Calculated properties

With SevenNet-l3i5+D3(BJ) (machine-learned potential), we obtain for vacancy-ordered double perovskite Rb2SnBr6 [Fm-3m] a ΔH_f of -1.47 eV atom⁻¹. With PBEsol, we obtain for α-cristobalite SiO2 [P41212] (remark: doubtful: it includes the strain energy of another functional's geometry) a ΔH_f of -2.86 eV atom⁻¹. In the lab, it shows a formation enthalpy of -909 kJ/mol, or -3.14 eV/atom (α-cristobalite, 298 K). With r2SCAN+rVV10, we obtain for Au1 Cd1 Li1 Sn1 [F-43m] (remark: doubtful: it includes the strain energy of another functional's geometry) a ΔH_f of -0.27 eV atom⁻¹. Calculations on YTaO4 [P-4m2] with PBEsol yield a ΔH_f of -3.15 eV atom⁻¹. In experiments on YTaO4 (M' monoclinic, P2/c), the formation enthalpy is -3.571 eV/atom (powder, 298 K, oxide melt solution calorimetry with literature oxide enthalpies). With vdW-DF-cx, we obtain for C1 Hg2 Na2 S1 [P-6m2] a ΔH_f of 0.34 eV atom⁻¹. With PET-OMat-S (machine-learned potential), we obtain for filled skutterudite LaFe4P12 a ΔH_f of -0.64 eV atom⁻¹. With PBEsol, we obtain for LiMgNdHg [F-43m] (remark: not the ground state) a ΔH_f of -0.23 eV atom⁻¹. With LDA, we obtain for Si6 Ta2 W1 [C222] (remark: doubtful: it includes the strain energy of another functional's geometry) a ΔH_f of -0.48 eV atom⁻¹. With PET-OMat-S (machine-learned potential), we obtain for Au1 Co3 In4 [P3m1] a ΔH_f of 0.26 eV atom⁻¹. With PET-OMat-S (machine-learned potential), we obtain for HfCrCSi [R3m] a ΔH_f of -0.32 eV atom⁻¹. Calculations on Cs2PtC2 [P-3m1] with PBE yield a ΔH_f of -0.14 eV atom⁻¹. Calculations on Be1 Hg4 Se1 Te4 [R3m] with LDA+SOC (remark: doubtful: it includes the strain energy of another functional's geometry) yield a ΔH_f of -0.15 eV atom⁻¹.